Computed values

Within DFT (PBEsol), L12 Pd3Y is found to have a volume of 16.7 A^3/atom. In the lab, Pd3Y (Pm-3m) shows a volume of 16.83 Å³/atom (diffraction).
monoclinic Mn2SrO4 in C2/c was studied in DFT (PBE), where its net magnetization equals 0.00 μ_B/atom.
Within PET-OMat-S (machine-learned potential), rhombohedral Hf3Si3N8 in R-3m (remark: without LO-TO splitting) is found to have a maximum zone-center phonon frequency (no LO-TO splitting) of 836 cm-1.
Within PET-OMAD-S (machine-learned potential), hexagonal AlBaSi in P-6m2 (biaxially strained by -0.5% in the (0001) plane) is found to have a frequency of the lowest Γ-point optical mode (negative values denote imaginary frequencies) of 96.76 cm-1.
trigonal ordered W0.25Mo0.75S1.75Te0.25 in P3m1 (ε_biax = +2% in the (0001) plane, all other strains zero) was studied in DFT-LDA (remark: doubtful: the gap is so narrow that the bands may be crossed or inverted), where its calculated bandgap energy equals 0.05 eV.
Within PET-OMAD-S (machine-learned potential), rhombohedral ordered Si0.5Ge0.5 in R-3m is found to have a G_VRH of 44.63 GPa, a modulus of elasticity (Hill average) of 112.0 GPa, a C11 of 143.8 GPa, a C12 of 46.87 GPa, a C13 of 38.77 GPa and a C33 of 150.4 GPa.
orthorhombic AlGa2As3 in Imm2 (ε_biax = +2% in the (001) plane, all other strains zero) was studied in revPBE, where its calculated bandgap energy equals 0.71 eV.
monoclinic PtZrSe4 in P2/m was studied in PBE+D3(BJ) (remark: doubtful), where its G_VRH equals 23.13 GPa, its modulus of elasticity (Hill average) equals 58.45 GPa and its polycrystalline Poisson's ratio ν (Hill average) equals 0.264.
Within WC, a two-dimensional (2D) nanosheet of Hf3S4Se2 (under an in-plane biaxial strain of -0.75%) (remark: doubtful) is found to have a m_e* of 0.38 m_0.
tetragonal GaGeTaO6 in P42nm (under 7.5 GPa) was studied in DFT (PBE), where its m_e* equals 0.67 m_0.
Within r2SCAN meta-GGA, AlTaO4 in I41/amd is found to have a formation energy per atom of -3.11 eV atom⁻¹.
Within DFT (PBEsol), HfZr2O6 in C2 (-1.2% uniaxial strain along [100]) is found to have an E_strained − E_unstrained of 0.474 meV atom⁻¹ and an axial stress under uniaxial loading (tensile positive) of -0.432 GPa.